- Fe2TeO6 (space group P42/mnm): r2SCAN+U+rVV10 ΔE$_{f}$ -1.52 eV per atom
- CaFe$_{3}$O$_{6}$ (space group C2/m): r2SCAN+U ΔE$_{f}$ -1.87 eV per atom
- Mn$_{2}$Fe$_{4}$GeSi (space group R$\bar{3}$m): DFT (r2SCAN) ΔE$_{f}$ -0.08 eV per atom
- MnRhO3 (space group R-3): r2SCAN+rVV10 ΔE$_{f}$ -1.48 eV per atom
- Ir$_{2}$MnSn (space group Fm$\bar{3}$m): DFT (r2SCAN) ΔE$_{f}$ -0.31 eV per atom
- Mn2SiSe4 (space group Pnma): r2SCAN+rVV10 ΔE$_{f}$ -0.75 eV per atom
- V$_{4}$BeSiSb$_{2}$ (space group I4/mcm): DFT (r2SCAN) ΔE$_{f}$ -0.19 eV per atom
- KB$_{5}$O$_{7}$(OH)$_{2}$ (space group P2$_{1}$/c): r2SCAN+rVV10 ΔE$_{f}$ -2.36 eV per atom
- UHfTa$_{2}$C$_{4}$ (space group R$\bar{3}$m): DFT-PBE ΔE$_{f}$ -0.65 eV per atom
- La$_{2}$Pt$_{2}$Sb (space group P4/mbm): DFT-PBE ΔE$_{f}$ -1.13 eV per atom
- Zr$_{10}$Co$_{10}$Ga$_{10}$H$_{9}$ (space group P$\bar{4}$): DFT (r2SCAN) ΔE$_{f}$ -0.44 eV per atom
- Cu$_{2}$HgS$_{2}$ (space group Amm2): DFT (r2SCAN) ΔE$_{f}$ -0.18 eV per atom
- Pb$_{2}$VO$_{2}$F$_{5}$ (space group P$\bar{1}$): DFT (r2SCAN) ΔE$_{f}$ -2.63 eV per atom
- famatinite Cu$_{3}$SbS$_{4}$ (space group I$\bar{4}$2m): hybrid DFT (HSE06) ΔE$_{f}$ -0.33 eV per atom; vs experiment: formation enthalpy -248 kJ/mol, or -0.321 eV/atom (powder, 298 K, EMF)
- Ta3Co2 (space group P4/mbm): DFT (r2SCAN) ΔE$_{f}$ -0.01 eV per atom
- CsTlBaCl$_{4}$ (space group I4/mmm): DFT (r2SCAN) ΔE$_{f}$ -2.17 eV per atom
- Rb3NiF5 (space group P4/mmm): r2SCAN+U ΔE$_{f}$ -2.77 eV per atom
- Tl$_{2}$Bi$_{5}$O$_{12}$ (space group P$\bar{1}$): DFT (r2SCAN) ΔE$_{f}$ -1.03 eV per atom
- MnTeO$_{2}$F$_{4}$ (space group P$\bar{1}$): r2SCAN+U ΔE$_{f}$ -2.04 eV per atom
- CrAs2O7 (space group C2/c): r2SCAN+U ΔE$_{f}$ -1.51 eV per atom
- Rh$_{2}$Cd$_{2}$Tl (space group P4/mmm): DFT (r2SCAN) ΔE$_{f}$ -0.10 eV per atom
- ScNi$_{2}$CuAu$_{2}$ (space group Cm): DFT (r2SCAN) ΔE$_{f}$ -0.36 eV per atom
- Cs$_{2}$LiBr$_{3}$ (space group I$\bar{4}$m2): r2SCAN+rVV10 ΔE$_{f}$ -1.94 eV per atom
- K$_{2}$COS$_{2}$·2H$_{2}$O (space group C2): DFT (r2SCAN) ΔE$_{f}$ -1.06 eV per atom